Q: What does TPSS give for ordered InP0.2As0.8 (space group No. 8)?
A: The mean atomic volume is 28.7 A^3/atom.

Q: What does SevenNet-0 (machine-learned potential) give for Ga3PAs2 (space group No. 8)?
A: The mean atomic volume is 22.7 A^3/atom.

Q: What does vdW-DF-C09 give for FeCoPtNi (space group No. 25) (uniaxial [010] strain of -1.6%)?
A: The mean atomic volume is 12.0 A^3/atom.

Task: estimate the GFN1-xTB (tight binding) result for InGa2PAs2 (space group No. 156) (uniaxial [11-20] strain of +2%).
Answer: mean atomic volume 24.2 A^3/atom

Q: What does MEAM (force field) give for lead (space group No. 225) (under an applied pressure of 3 GPa)?
A: The mean atomic volume is 28.6 A^3/atom.
Experiment gives Pb (Fm-3m) at ambient pressure a volume of 30.32 Å³/atom (diffraction).

Task: estimate the MS2 result for Mn6MgInC2 (space group Fm-3m) (spins ferromagnetic) (remark: doubtful).
Answer: mean atomic volume 12.9 A^3/atom

Task: estimate the SevenNet-l3i5 (machine-learned potential) result for MnMo2CoGe2 (space group No. 156).
Answer: mean atomic volume 13.8 A^3/atom

Task: estimate the SevenNet-0 (machine-learned potential) result for PdNi3Ge4 (space group No. 6) (uniaxial [100] strain of -1%).
Answer: mean atomic volume 14.4 A^3/atom